DFT results

compound  space group  case  expt.  theory  remark  result
monoclinic ordered Mo0.25W0.75Te2  Pm, #6  bromine-on-tellurium substitution (BrTe) (site 7 of 8), dopant: Br, 12.5%  -  r²SCAN+rVV10  -  density of states within about 0.4 eV of the Fermi level 0.247 states/eV per atom
trigonal RbLi2Au3  P-3m1, #164  -  -  PET-MAD-S 1.6 (machine-learned potential)  doubtful: the cell and its end members may not have kept one structure  energy of mixing from RbAu and LiAu in the Pm-3m structure 71.89 meV/atom
trigonal ordered Hf0.5Ti0.5N  P-3m1, #164  -  -  DFT-PBEsol  -  lattice constant a 3.040 Å; lattice constant c 5.379 Å; density 9.810 g/cm³; mean distance to the nearest neighbour 2.191 Å; shortest distance between two atoms 2.169 Å
Ta2Si  I4/mcm  As substituting for Si, 25% As  -  AM05  -  density of states within about 0.4 eV of the Fermi level 0.622 states/eV per atom
trigonal ordered HfS1.5Se0.5  P3m1, #156  neutral sulfur-on-selenium antisite defect (SSe), vs. pure elements, 24 atoms/cell  -  r²SCAN+rVV10  doubtful: it includes the strain energy of another functional's geometry  formation energy -0.49 eV
θ-Al2O3  C2/m  neutral Al vacancy (4-fold site), 30-atom cell, O-rich  -  MACE-MPA-0 (machine-learned potential)  -  formation energy 4.39 eV
cubic CsKAgInCl6  F-43m, #216  -  -  DFT-PBEsol  -  density 3.666 g/cm³; mean distance to the nearest neighbour 2.761 Å; lattice constant a 10.32 Å; mean distance from Cs to its 12 nearest neighbours 3.651 Å; mean distance from K to its 12 nearest neighbours 3.651 Å
orthorhombic MnP  Pnma  -  ordered moment 1.3 μB (for Mn)  DFT-PBEsol  -  density of states within about 0.2 eV of the Fermi level 0.542 states/eV per atom; spin polarisation near the Fermi level -46.47 %; largest spin moment on one atom 1.463 μB